bismuth copper oxyselenide (BiCuOSe) (P4/nmm), using the r²SCAN-relaxed structure / r²SCAN with independent particles and HSE06's gap, where absorption reaches 1 per μm (remark: by direct transitions alone, 0.14 eV above the indirect gap) / calculated optical energy gap 1.27 eV; vs observed: band gap 0.8 eV (tetragonal ZrCuSiAs type, powder, 300 K, UV-Vis diffuse reflectance)
CsGdHgSe3 (Cmcm), on the r2SCAN+rVV10 structure / r²SCAN+rVV10 with independent particles and HSE06's gap, where absorption reaches 1 per μm / calculated optical energy gap 2.45 eV; vs observed: band gap 2.54 eV (orthorhombic, single crystal, (010) face)
rock-salt potassium chloride, geometry optimized at the r²SCAN+rVV10 level / r²SCAN+rVV10 with independent particles and r²SCAN+rVV10's gap, where absorption reaches 1 per μm / calculated optical energy gap 5.83 eV; vs observed: band gap 8.7 eV
ilmenite cobalt titanate, structure from r2SCAN with a Hubbard U correction / r²SCAN+U with independent particles and HSE06's gap, where absorption reaches 1 per μm / calculated optical energy gap 3.74 eV; vs observed: band gap 2.28 eV
barium zinc oxysulfide (BaZnOS) (Cmcm), using the r²SCAN-relaxed structure / G0W0 and the Wannier-Mott model, for the lowest exciton, which may be dark or indirect (remark: estimated for the indirect exciton, with the direct one at 4.07 eV, and with the binding by the Wannier–Mott model) / calculated optical energy gap 3.86 eV; vs observed: optical gap 3.9 eV (give or take 0.3, at an unstated temperature, by diffuse-reflectance spectroscopy)
cesium triborate (CsB3O5) (P2_12_12_1), using the r²SCAN-relaxed structure / r²SCAN with independent particles and HSE06's gap, where absorption reaches 1 per μm / calculated optical energy gap 7.82 eV; vs observed: optical gap 7.42 eV (absorption edge)
Cl1 In1 S4 Sb2 (C2/m), geometry optimized at the r²SCAN+rVV10 level / r²SCAN+rVV10 with independent particles and HSE06's gap, where absorption reaches 1 per μm (remark: by direct transitions alone, 0.08 eV above the indirect gap) / calculated optical energy gap 2.28 eV; vs observed: band gap 1.8 eV (UV-vis diffuse reflectance)
thallium bismuth sulfide (TlBiS2) (R-3m), geometry optimized at the r²SCAN+rVV10 level / G0W0 and the Wannier-Mott model, for the lowest exciton, which may be dark or indirect (remark: with the binding by the Wannier–Mott model) / calculated optical energy gap 0.92 eV; vs observed: band gap 0.4 eV
CsCl-type cesium auride (Pm-3m), using the r²SCAN-relaxed structure / G0W0 and the Wannier-Mott model, for the lowest exciton, which may be dark or indirect (remark: estimated for the indirect exciton, with the direct one at 3.03 eV, and with the binding by the Wannier–Mott model) / calculated optical energy gap 2.37 eV; vs observed: band gap 2.5 eV
γ-CuI (F-43m), on the r2SCAN+rVV10 structure / r²SCAN+rVV10 with independent particles and r²SCAN+rVV10's gap, where absorption reaches 1 per μm / calculated optical energy gap 1.74 eV; vs observed: band gap 3.0 eV (approximate)
rock-salt sodium bromide (Fm-3m), geometry optimized at the r²SCAN+rVV10 level / r²SCAN+rVV10 with independent particles and r²SCAN+rVV10's gap, where absorption reaches 1 per μm / calculated optical energy gap 5.01 eV; vs observed: band gap 7.5 eV (rock-salt, approximate)
beryl (Be3Al2Si6O18), using the r²SCAN-relaxed structure / r²SCAN with independent particles and HSE06's gap, where absorption reaches 1 per μm (remark: by direct transitions alone, 0.92 eV above the indirect gap) / calculated optical energy gap 8.15 eV; vs observed: band gap 8.9 eV (single crystal, 300 K, estimate from VUV reflection and luminescence excitation spectra)
Ruddlesden-Popper Ba2ZrS4, geometry optimized at the r²SCAN+rVV10 level / G0W0 and the Wannier-Mott model, for the lowest exciton, which may be dark or indirect (remark: estimated for the indirect exciton, with the direct one at 1.90 eV, and with the binding by the Wannier–Mott model) / calculated optical energy gap 1.71 eV
ZnSc2S4 (Fd-3m), on the r2SCAN structure / G0W0 and the Wannier-Mott model, for the lowest exciton, which may be dark or indirect (remark: with the binding by the Wannier–Mott model) / calculated optical energy gap 2.02 eV; vs observed: band gap 2.07 eV (powder, diffuse reflectance)
rock-salt rubidium iodide (Fm-3m), geometry optimized at the r²SCAN+rVV10 level / r²SCAN+rVV10 with independent particles and HSE06's gap, where absorption reaches 1 per μm / calculated optical energy gap 4.94 eV; vs observed: band gap 6.1 eV (rocksalt)
barium zinc tungstate (Ba2ZnWO6) (Fm-3m), using the r²SCAN-relaxed structure / r²SCAN with independent particles and HSE06's gap, where absorption reaches 1 per μm (remark: by direct transitions alone, 0.25 eV above the indirect gap) / calculated optical energy gap 4.76 eV
orthorhombic neodymium orthoferrite, structure from r2SCAN with a Hubbard U correction / r²SCAN+U with independent particles and HSE06's gap, where absorption reaches 1 per μm (remark: 4f levels left out) / calculated optical energy gap 3.76 eV; vs observed: optical gap 2.06 eV (orthorhombic)
B3 K1 O9 Zn4 (P2/c), using the r²SCAN-relaxed structure / G0W0 and the Bethe-Salpeter equation, for the lowest exciton, which may be dark or indirect / calculated optical energy gap 5.20 eV
chalcopyrite cadmium silicon arsenide, using the r²SCAN-relaxed structure / G0W0 and the Wannier-Mott model, for the lowest exciton, which may be dark or indirect (remark: with the binding by the Wannier–Mott model) / calculated optical energy gap 1.48 eV; vs observed: band gap 1.6 eV (chalcopyrite, 298 K)
Sr2PbO4-type cadmium stannate, using the r²SCAN-relaxed structure / G0W0 and the Wannier-Mott model, for the lowest exciton, which may be dark or indirect (remark: with the binding by the Wannier–Mott model) / calculated optical energy gap 2.05 eV
spinel mercury chromium sulfide, using the r²SCAN-relaxed structure / r²SCAN with independent particles and HSE06's gap, where absorption reaches 1 per μm (remark: by direct transitions alone, 0.23 eV above the indirect gap) / calculated optical energy gap 1.24 eV; vs observed: optical gap 1.4 eV (optical absorption edge)
calcium tantalum oxynitride (CaTaO2N) (Pmc2_1), using the r²SCAN-relaxed structure / G0W0 and the Bethe-Salpeter equation, for the lowest exciton, which may be dark or indirect (remark: estimated for the indirect exciton, with the direct one at 2.74 eV) / calculated optical energy gap 2.68 eV; vs observed: CaTaO2N (orthorhombic perovskite, Pnma): band gap 2.4 eV (powder, diffuse reflectance)
chalcopyrite copper indium telluride, geometry optimized at the r²SCAN+rVV10 level / r²SCAN+rVV10 with independent particles and HSE06's gap, where absorption reaches 1 per μm / calculated optical energy gap 1.05 eV; vs observed: band gap 0.96 eV (approximate)
alpha-dysprosium(III) sulfide, using the r²SCAN-relaxed structure / r²SCAN with independent particles and HSE06's gap, where absorption reaches 1 per μm (remark: 4f levels left out) / calculated optical energy gap 2.10 eV; vs observed: band gap 1.77 eV (orthorhombic)